DFT results

PBE gives the manganese germanide MnGe (P2₁3) a DOS near EF (about ±0.2 eV) of 0.579 states/eV per atom, a spin polarisation near the Fermi level of -0.74 % and a maximum atom-resolved spin moment of 1.980 Bohr magnetons. Experiment gives it an ordered moment of 1.81 μB (for Mn, in a model of a helix of constant moment, at 1.8 K, by neutron diffraction, on a powder). PBE+D3(BJ) predicts that 2H-SiC has a relative energy E_rel (reference: P3m1 structure) of 4.06 meV/atom. PBEsol gives the indium oxide In₂O (Pn3̄m) (using the Hg₂O cell parameters) a DOS near EF (about ±0.2 eV) of 0.567 states/eV per atom. PBE gives the sodium lithium niobium oxide NaLiNb₂O₆ (R3) ((0001) in-plane biaxial strain of +0.5%) an energy relative to the unstrained structure of 0.219 meV/atom and a mean in-plane normal stress in the tension-positive convention of 0.918 GPa.